DFT results

crystal, space group, case, functional, remark, result, experiment
Pb2CuO2F2, No. 139, -, r²SCAN, -, DOS near EF (about ±0.2 eV) 0.122 states/eV per atom, -
Sc2Si4O11, No. 2, -, r2SCAN+D3(BJ), -, theoretical energy gap 4.79 eV, -
CdCN2, R-3m, -, GGA-PBEsol, without LO-TO splitting, top zone-centre optical mode 2017 1/cm, -
barium niobium oxide (BaNb2O6), No. 12, -, GGA-PBEsol, -, bulk elastic modulus 89 GPa, -
K-Li-Bi compound KLi2Bi, No. 59, -, GGA-PBEsol, without LO-TO splitting, top zone-centre optical mode 374 1/cm, -
HfMnPt2, I4/mmm, -, SevenNet-l3i5 (machine-learned potential), -, formation energy per atom -0.84 eV atom⁻¹, -
cubic BaCl2, -, -, r²SCAN, -, average volume per atom 32.9 Å³/atom, volume 32.95 Å³/atom (diffraction)
Ru2Ge3, P-4c2, -, N12-SX, -, theoretical lowest direct band-gap energy E_dir 1.018 eV, "band gap 0.34 eV (tetragonal high-temperature phase, high-temperature phase, gap derived from resistivity, resistivity vs temperature)"
chalcopyrite CuInSe2, I-42d, "+2.4% biaxial strain in the (110) plane, other dimensions held", PET-OMat-S (machine-learned potential), -, lowest optical-branch frequency at the BZ center (negative for an imaginary mode) 56.34 1/cm, -
ordered MgTe0.5S0.5, No. 8, -, r2SCAN+D3(BJ), -, highest zone-center phonon frequency of the computed cell 350.9 1/cm; mixing enthalpy with respect to R-3m MgTe and R-3m MgS 59.76 meV per atom, -
Ti-Nb compound TiNb5, No. 12, -, r²SCAN, without LO-TO splitting, top zone-centre optical mode 207 1/cm, -
Cd2Sn2AsP3, No. 5, -, r²SCAN, -, formation energy per atom -0.18 eV atom⁻¹, -
silver aluminum tin sulfide (AgAlSnS4), No. 82, +0.8% biaxial strain in the (001) plane, GGA-PBEsol, -, static k value 9.6, -
cobalt zirconium tantalum silicide (Co4ZrTaSi4), No. 65, -, SCAN, -, formation energy per atom -0.62 eV atom⁻¹, -
Sc-Ti-Ru compound ScTiRu, No. 189, -, WC, -, DOS near EF (about ±0.2 eV) 1.190 states/eV per atom, -
V2AlC MAX phase, No. 194, +1.5% uniaxial strain along [1-100], r²SCAN, -, theoretical energy gap 0.00 eV, "unstrained V2AlC (MAX phase, P63/mmc): band gap 0 eV (a metal, no gap)"
Co-Ni-Al compound CoNi2Al3, No. 164, -, GGA-PBEsol, -, formation energy per atom -0.63 eV atom⁻¹, -
RbCdIrBr4Cl2, C2, -, HISS, -, arithmetic mean of the Voigt and Reuss shear moduli 6.84 GPa; Hill-averaged Young's modulus 18.05 GPa; highest zone-center phonon frequency of the computed cell 322.3 1/cm; mixing enthalpy with respect to P312 RbCdIrCl6 and P312 RbCdIrBr6 -0.226 meV per atom; Voigt-Reuss-Hill Poisson ratio ν_VRH 0.319; polycrystalline longitudinal elastic wave velocity vl 2.426 km s⁻¹, -
Au3Al, P63/mmc, -, HSE, -, DOS near EF (about ±0.2 eV) 0.283 states/eV per atom, -
InGa2AlP4, I-4, -, PET-OMat-S (machine-learned potential), -, mixing enthalpy with respect to I-42m In3AlP4 and I-42m Ga3AlP4 8.467 meV per atom, -
scandium aluminum nitride (ScAl2N3), No. 119, -0.75% uniaxial strain along [100], r²SCAN, -, average volume per atom 11.7 Å³/atom, -
cesium rubidium potassium sulfide (CsRb2KS2), No. 115, +2.4% uniaxial strain along [100], PET-OMat-S+D3(BJ) (machine-learned potential), -, E(ε) − E(0) 1.213 meV per atom; uniaxial stress (tension positive) 0.417 GPa, -
In2Al3PAs4, No. 119, -, r²SCAN, -, formation energy per atom -0.53 eV atom⁻¹, -
spinel CdIn2O4, Fd-3m, "+1% uniaxial strain along [001], other dimensions held", r²SCAN, -, E(ε) − E(0) 0.812 meV per atom; uniaxial stress (tension positive) 1.866 GPa, -